Calculated properties

Ta2MnCuPt12 in I4/mmm, -1% biaxial strain in the (001) plane; PBEsol; out-of-plane strain ε⊥ for the (001) orientation: 1.167 %
Chevrel-phase Mo3S4; r2SCAN; a-axis length: 9.240 Å; lattice parameter c: 10.96 Å; volumetric mass density: 5.116 g cm⁻³; avg. NN distance rNN: 2.421 Å; min. S–1NN distance: 2.416 Å; maximum distance from S to its first-shell neighbors: 2.451 Å [measured: a = 9.2, c = 10.88 Å (α), density 5.2 g/cm³ (X-ray density from lattice parameters)]
Mg2Au2Ga in Immm, +3% biaxial strain in the (010) plane; BLYP (remark: doubtful: it relaxed to a cell whose proportions differ from the given one's by over 8%); electronic DOS in a window of about ±0.2 eV centered on the Fermi energy: 0.299 states/eV per atom; strain energy: 2.864 meV/atom; average in-plane normal stress (+ tensile, − compressive): 1.143 GPa
U2W in I4/mmm; WC; electronic DOS in a window of about ±0.2 eV centered on the Fermi energy: 2.283 states/eV per atom; mean Fermi velocity ⟨vF⟩: 2.218 10⁵ m/s
MnFeIr2Co2Pb2 in P-4m2; PBEsol+DMFT; max. long-lived d moment (PM state): 3.897 μB; largest instantaneous d-shell magnetic moment: 4.002 μB
6H-carborundum, started as P63mc; MEAM (force field); V/N: 10.4 Å^3/atom [measured: volume 10.36 Å³/atom (6-layer polytype, diffraction)]
InBi2 in P6/mmm; SCAN; electronic DOS in a window of about ±0.2 eV centered on the Fermi energy: 0.493 states/eV per atom
C38H22 in P2_1/c; rVV10; electron effective mass: 3.03 m0
LiNbFeSn in F-43m, +1% biaxial strain in the (001) plane, other dimensions held; LDA (VWN); computed Eg^dir: 1.266 eV
Ba2LaNbO6 in C2/m; DD-r²SCANH; computed Eg^dir: 5.363 eV
W2MoGe2Si4 in Fmm2, +4.5% shear strain between [001] and [100]; SCAN; electronic DOS in a window of about ±0.2 eV centered on the Fermi energy: 0.104 states/eV per atom; strain energy: 13.04 meV/atom; shear component of the stress tensor: 6.743 GPa
InAl3N3Sb in Cm; r²SCAN-L (remark: doubtful: it includes the strain energy of another functional's geometry); ΔHf: -0.74 eV/atom
ordered Nb0.375Ta0.625 in P4/mmm; WC; computed electronic band gap: 0.00 eV
AuBi2F8 in C2/m; optB88-vdW; electronic DOS in a window of about ±0.4 eV centered on the Fermi energy: 0.089 states/eV per atom
CaLaSe2 in P4/mmm; PBEsol+SOC (remark: without LO-TO splitting); highest Γ-point phonon frequency: 195 cm^-1
BaMgAgGa in R3m, at 1.5 GPa; PBEsol+D3(BJ)+SOC; electronic DOS in a window of about ±0.2 eV centered on the Fermi energy: 0.642 states/eV per atom; mean Fermi velocity ⟨vF⟩: 3.555 10⁵ m/s